First-principles data

BaTa2O6 (space group P-31m); HSEsol; calculated minimum vertical gap between the valence and conduction bands 6.12 eV; volumetric mass density 7.19 g/cc; energy relative to competing phases 12 meV atom⁻¹; vs lab value: BaTa2O6 (hexagonal, P6/mmm): density = 7.65 g/cm³ (experimental density); BaTa2O6 (tetragonal, P4/mbm): band gap = 3.8 eV
monoclinic O₁₀Se₃Y₂ (space group C2/c, monoclinic); DFT-HSE06; calculated minimum vertical gap between the valence and conduction bands 5.20 eV; volumetric mass density 4.64 g/cc; energy relative to competing phases 45 meV atom⁻¹
hexagonal AlFeS₇Sm₃ (space group P6₃, hexagonal); DFT-HSE06 (remark: 4f levels left out); calculated minimum vertical gap between the valence and conduction bands 2.80 eV
orthorhombic ordered Mg₀.₅Zn₀.₅Te (space group Pmn2₁, orthorhombic); DFT-HSE06; calculated minimum vertical gap between the valence and conduction bands 2.70 eV
hexagonal BBa₃O₃P (space group P6₃/mmc, hexagonal); DFT-HSE06; calculated minimum vertical gap between the valence and conduction bands 2.52 eV
vacancy-ordered double perovskite Cl₆Cs₂Te (space group Fm3̄m, cubic); DFT-HSE06; calculated minimum vertical gap between the valence and conduction bands 3.52 eV
monoclinic Ag₂Ba₂HfSe₅ (space group C2/m, monoclinic); r²SCAN+rVV10; calculated minimum vertical gap between the valence and conduction bands 0.79 eV
ReO3-type F₃Sc; DFT-HSE06; calculated minimum vertical gap between the valence and conduction bands 9.31 eV
orthorhombic O₇P₂Zr (space group Pnnm, orthorhombic); DFT-HSE06; calculated minimum vertical gap between the valence and conduction bands 6.11 eV; volumetric mass density 2.82 g/cc; energy relative to competing phases 14 meV atom⁻¹; vs lab value: O7P2Zr (Pa-3): density = 3.195 g/cm³ (X-ray)
tetragonal CuO₆Ra₂Se (space group I4/mmm, tetragonal); DFT-HSE06; calculated minimum vertical gap between the valence and conduction bands 1.88 eV; volumetric mass density 8.47 g/cc; energy relative to competing phases 212 meV atom⁻¹
cubic ordered In₀.₇₅Al₀.₂₅P (space group P4̄3m, cubic); DFT-HSE06; calculated minimum vertical gap between the valence and conduction bands 2.02 eV; volumetric mass density 4.24 g/cc; energy relative to competing phases 11 meV atom⁻¹; vs lab value: In0.75Al0.25P (alloy, P63mc): band gap = 2.05 eV (nanostructure, 300 K, cathodoluminescence)
Ca4N2ClF (space group R-3m); DFT-HSE06; calculated minimum vertical gap between the valence and conduction bands 3.32 eV
tetragonal AcO₄V (space group I4₁/amd, tetragonal); r²SCAN+U; calculated minimum vertical gap between the valence and conduction bands 3.63 eV
monoclinic CFNaO₃Rb₂ (space group C2, monoclinic); DFT-HSE06; calculated minimum vertical gap between the valence and conduction bands 5.56 eV
hexagonal Mn₂O₈Sn₃ (space group P6₃mc, hexagonal); DFT-HSE06; calculated minimum vertical gap between the valence and conduction bands 1.82 eV
trigonal Cr₂MnO₈ (space group P3̄, trigonal); HSE06+D3; calculated minimum vertical gap between the valence and conduction bands 3.07 eV; volumetric mass density 3.32 g/cc; energy relative to competing phases 193 meV atom⁻¹
trigonal Mg₂O₄Si (space group P3̄m1, trigonal); DFT-r2SCAN; calculated minimum vertical gap between the valence and conduction bands 5.62 eV; vs lab value: Mg2O4Si (forsterite, Pnma): band gap = 7.8 eV
tetragonal ordered Ba₀.₅Ca₀.₅SnO₃ (space group P4/mmm, tetragonal); DFT-HSE06; calculated minimum vertical gap between the valence and conduction bands 3.75 eV
CrTiO4 (space group I41md); r²SCANh; calculated minimum vertical gap between the valence and conduction bands 0.77 eV; volumetric mass density 4.62 g/cc; energy relative to competing phases 49 meV atom⁻¹
triclinic Ba₂O₉P₂Te (space group P1̄, triclinic); DFT-HSE06; calculated minimum vertical gap between the valence and conduction bands 5.17 eV
cubic AsCa₃Cl₃ (space group Pm3̄m, cubic); DFT-HSE06; calculated minimum vertical gap between the valence and conduction bands 2.76 eV; calculated fundamental gap including spin–orbit effects 2.68 eV
orthorhombic AsCu₃S₄ (space group Pmn2₁, orthorhombic); DFT-HSE06; calculated minimum vertical gap between the valence and conduction bands 0.94 eV; vs lab value: smallest direct gap = 1.44 eV (optical and photocurrent spectra)
monoclinic As₂Se₂Te (space group P2₁/c, monoclinic); DFT-HSE06; calculated minimum vertical gap between the valence and conduction bands 1.85 eV
monoclinic ordered Mg₀.₄Cd₀.₆Te₀.₂S₀.₈ (space group Cm, monoclinic); DFT-HSE06; calculated minimum vertical gap between the valence and conduction bands 1.85 eV
zinc-blende CdTe (space group F4̄3m, cubic); DFT-HSE06; calculated minimum vertical gap between the valence and conduction bands 1.57 eV; vs lab value: band gap = 1.45 eV (cubic)
niningerite (MgS); DFT-r2SCAN; calculated minimum vertical gap between the valence and conduction bands 4.64 eV
orthorhombic MoO₆Y₂ (space group P2₁2₁2₁, orthorhombic); DFT-HSE06; calculated minimum vertical gap between the valence and conduction bands 3.95 eV
cubic perovskite AgMgF3 (space group Pm-3m); DFT-HSE06; calculated minimum vertical gap between the valence and conduction bands 4.93 eV; calculated fundamental gap including spin–orbit effects 4.06 eV
triclinic Bi₃O₇Sb (space group P1̄, triclinic); DFT-HSE06; calculated minimum vertical gap between the valence and conduction bands 3.54 eV; calculated fundamental gap including spin–orbit effects 3.21 eV; vs lab value: band gap = 2.71 eV (powder, UV-vis diffuse reflectance)
orthorhombic BaCsI₃ (space group Pnma, orthorhombic); DFT-HSE06; calculated minimum vertical gap between the valence and conduction bands 4.74 eV
tetragonal ordered MgSe₀.₅S₀.₅ (space group P4̄m2, tetragonal); DFT-HSE06; calculated minimum vertical gap between the valence and conduction bands 3.86 eV
orthorhombic BaMnS₄Sn (space group Fdd2, orthorhombic); DFT-HSE06; calculated minimum vertical gap between the valence and conduction bands 3.17 eV; vs lab value: band gap = 1.9 eV (orthorhombic)